Calculated properties

With DFT (PBEsol), we obtain for the (110) surface plane of Zn2Au3Ti (P4/mmm, no. 123) (8.6 Å thick) a workfunction of 4.6 eV.
Calculations on the (100) surface of Pt7AlGe2 (I4/mmm) (6.0 Å film) with DFT (PBEsol) yield a workfunction of 5.1 eV.
With r2SCAN+D3(BJ), we obtain for the (010) surface of Ga (Cmcm) (8.0 Å film) a workfunction of 4.5 eV. In experiments on Ga (Cmce), the work function is 4.2 eV.
With DFT (LDA), we obtain for the (10-10) surface of CoAuCuSn3 (P-3m1) (10.6 Å film) a workfunction of 4.5 eV.
Calculations on the (10-10) surface of Sc4Pd2CuIn (R-3m) (4.1 Å film) with HSE12 yield a workfunction of 3.2 eV.
With r2SCAN+rVV10+SOC, we obtain for a substitutional Sc impurity at the Zr site (site 1 of 2) in a sheet of SnZr4Se10 (25% Sc-doped) (remark: doubtful) a workfunction of 6.4 eV.
With DFT (PBEsol), we obtain for the (001) surface plane of VTi2HfO8 (Immm, no. 71) (9.9 Å thick) a workfunction of 5.4 eV.
Calculations on the (11-20) surface plane of Nb4B2SnS (P-6m2, no. 187) (6.6 Å thick) with hybrid DFT (HSE06) yield a workfunction of 4.0 eV.